Simulation summary

Formula; Symmetry; Case; Functional; Remark; Result; lab value
Cu2LaSi2; I4/mmm; -; PBEsol; -; V/N 17 Å³/atom; -
ordered CsCl0.5Br0.5; Fm-3m; -; WC; -; V/N 36 Å³/atom; -
Ge2Bi2Te5; Cm; +2.25% [100] uniaxial strain, lateral dimensions fixed; HSE06@PBE; -; calculated direct band gap 0.650 eV; -
GaTlSSe; P3m1; -; PBEsol; doubtful: the gap is so narrow that the bands may be crossed or inverted; calculated direct band gap 0.227 eV; -
TaW; Cmmm; -; r²SCAN; -; B0 262 GPa; -
Sn2Mn3V3; P-6m2; -; WC; -; net spin moment 0.4 Bohr magnetons per atom; -
matlockite (PbFCl); -; (001) biaxial strain, ε = +1.5%; WC; -; hole effective mass (harmonic mean over directions) 1.451 m_e; -
SnZn2SiO6; R3; (0001) biaxial strain, ε = +1%; PBE; -; calculated direct band gap 2.099 eV; -
Cs4TiSnCl12; P4/mmm; -; LDA; -; electron effective mass 2.56 m_e; -
ordered Ge0.125Si0.875; I-42m; -; PET-MAD-S 1.6 (machine-learned potential); -; "elastic modulus C44 66.84 GPa; ν (Hill average) 0.237; Vickers hardness (empirical model) 8.165 GPa; vL (polycrystal) 7.581 km s⁻¹; isotropic aggregate VS 4.450 km s⁻¹; θD from the mean sound velocity 536.9 K"; -
Sc3GaAlN5; I4mm; +0.75% biaxial strain in the (001) plane; PBEsol; -; calculated direct band gap 0.246 eV; -
ZB gallium arsenide; -; -; PBE+D3(BJ); -; calculated E_gap 0.4 eV; band gap = 1.43 eV (zincblende)
wurtzite AlN; P63mc; +3.6% uniaxial strain along [11-20], other dimensions held; PBE; -; εs 9; unstrained AlN (wurtzite, P63mc): static permittivity = 8.5 (approximate)
WNbAsP3; Cm; (001) biaxial strain, ε = +2.4%; PBEsol; -; "density of electronic states g(E) within roughly 0.2 eV on either side of the Fermi level 0.456 states/eV per atom; strain energy 15.15 meV/atom; average in-plane normal stress (+ tensile, − compressive) 6.092 GPa"; -
ReWSe4; -; sheet; LDA; -; workfunction 4.9 eV; -
ordered Ga0.5Al0.5N; P4/mmm; (001) biaxial strain, ε = -1.6%; PBEsol; -; V/N 9 Å³/atom; -
ZnMnO2; Pm; keeping the CoZnO2 lattice; PBEsol; -; largest local spin magnetic moment μ_spin 4.046 μB; -
SnZnSe2; P-6m2; -; LDA; -; electron effective mass 0.48 m_e; -
Mn2AsCl; P4mm; -; LDA; -; largest local spin magnetic moment μ_spin 3.239 μB; -
Ni3Na2RbF9; P63/mmc; -; r²SCAN; -; net spin moment 0.0 Bohr magnetons per atom; -
ordered Zr0.5Ti0.5Se2; P-4m2; at p = 1 GPa; PBEsol; -; V/N 22 Å³/atom; Zr0.5Ti0.5Se2 (P2/m) at ambient pressure: volume = 23.13 Å³/atom (diffraction)
ordered Nb0.5Ta0.5C; P4/mmm; -; PBEsol; -; lowest optical phonon frequency at Γ (imaginary shown as negative) 182.6 cm-1; -
magnetite (Fe3O4); Fd-3m; +1.2% biaxial strain in the (001) plane; PBE; not the ground state; net spin moment 1.9 Bohr magnetons per atom; unstrained Fe3O4 (inverse spinel, Fd-3m): saturation moment per atom = 0.586 μB (low temperature)
ordered GaSe0.875S0.125; Cm; -; r2SCAN+D4; doubtful: it includes the strain energy of another functional's geometry; formation enthalpy -0.7 eV per atom; -